Ce₃Pd₃Bi₄ (I4̄3d, no. 220); DFT-PBEsol; spin moment at the Ce site: 0.00 Bohr magnetons
monazite CePO₄; AM05; spin moment at the Ce site: 0.94 Bohr magnetons
Ce₃Ga₃Ge₂O₁₀S₃ (P6̄2c, no. 190); DFT (r2SCAN); spin moment at the Ce site: 0.93 Bohr magnetons
CePt (Cmcm, no. 63); r²SCAN+rVV10; spin moment at the Ce site: 0.90 Bohr magnetons
CeIn₃ (Pm3̄m, no. 221); r²SCAN+D4; spin moment at the Ce site: 0.95 Bohr magnetons [measured: ordered moment 0.48 μB (for Ce, neutron diffraction)]
CeCo₃B₂ (P6/mmm, no. 191); r²SCAN+D4; spin moment at the Ce site: 0.53 Bohr magnetons; spin moment at the Co site: 0.71 Bohr magnetons
CeAl2 (Fd-3m); SCAN; spin moment at the Ce site: 1.02 Bohr magnetons [measured: ordered moment 0.89 μB (for Ce, maximum value in modulated-moment structure)]
CeNiC₂ (Amm2, no. 38); r²SCAN+rVV10; spin moment at the Ce site: 0.73 Bohr magnetons [measured: ordered moment 0.25 μB (orthorhombic CeNiC2 type, for Ce, neutron diffraction)]